Calculated properties

formula & space group & functional & volume per atom [Å^3/atom] & observed \\
\hline
InCu$_{2}$Ag & F-43m & r2SCAN+SOC & 15.4 & - \\
SnTe2 & P63mc & r2SCAN+D3(BJ) & 31.7 & - \\
PdRb$_{2}$F$_{6}$ & Fm-3m & LDA & 15.1 & volume 17.48 Å³/atom (diffraction) \\
Al$_{2}$GaN$_{3}$ & P6$_{3}$mc & PBEsol & 10.8 & - \\
MoTi$_{3}$N$_{2}$ & Imm2 & LDA & 11.9 & - \\
SnSeTe & P-3m1 & r2SCAN+rVV10 & 29.0 & - \\
AuPt & Pm-3m & r2SCAN & 16.6 & - \\
Ti$_{3}$HfSi$_{4}$ & P2$_{1}$/m & r2SCAN & 15.3 & - \\